In experiments on GaCl3 (C2/m), the formation enthalpy is -525 kJ/mol (298 K, thermochemical tables). According to r2SCAN+rVV10, GaCl₃ [C2/m, no. 12] has an enthalpy of formation of -1.36 eV atom⁻¹.
According to r2SCAN+rVV10, DyPaPo4 [Imm2] has an enthalpy of formation of -0.94 eV atom⁻¹.
At the r2SCAN+U level, TlMn₂O₄ [C2/c, no. 15] shows an enthalpy of formation of -1.61 eV atom⁻¹.
At the DFT-r2SCAN level, Ca₂Ag₂Si [Immm, no. 71] shows an enthalpy of formation of -0.34 eV atom⁻¹.
According to r2SCAN+rVV10, Cs₃AuS [Pnma, no. 62] has an enthalpy of formation of -0.84 eV atom⁻¹.
According to r2SCAN+rVV10, Sr₃Cu₂Zn₂Bi₄ [P-3m1, no. 164] has an enthalpy of formation of -0.54 eV atom⁻¹.
According to DFT-r2SCAN, Na₄GaCl₅ [C2/m, no. 12] has an enthalpy of formation of -1.80 eV atom⁻¹.
According to DFT-r2SCAN, HfZr₂Zn₂ [P4/mbm, no. 127] has an enthalpy of formation of -0.18 eV atom⁻¹.
At the DFT-r2SCAN level, Zr₃Pd₂In₃ [P-62m, no. 189] shows an enthalpy of formation of -0.59 eV atom⁻¹.
At the DFT-r2SCAN level, ScAg₂Ga [P6₃/mmc, no. 194] shows an enthalpy of formation of -0.25 eV atom⁻¹.
At the DFT-r2SCAN level, Sr₂MnPt₄Sb₃ [P-4m2, no. 115] shows an enthalpy of formation of -0.86 eV atom⁻¹.
According to DFT-r2SCAN, Rh₈Al [I4/mmm, no. 139] has an enthalpy of formation of -0.19 eV atom⁻¹.
According to r2SCAN+rVV10, KSrBeCl₅ [C2/c, no. 15] has an enthalpy of formation of -2.27 eV atom⁻¹.
At the r2SCAN+U level, AgCuF3 [Pbam] shows an enthalpy of formation of -1.60 eV atom⁻¹.
According to r2SCAN+rVV10, C₂₂H₂₄Cd₂N₆O₁₄ [P-1, no. 2] has an enthalpy of formation of -0.51 eV atom⁻¹.
According to DFT-r2SCAN, CuGa2 [I4/mcm] has an enthalpy of formation of -0.03 eV atom⁻¹.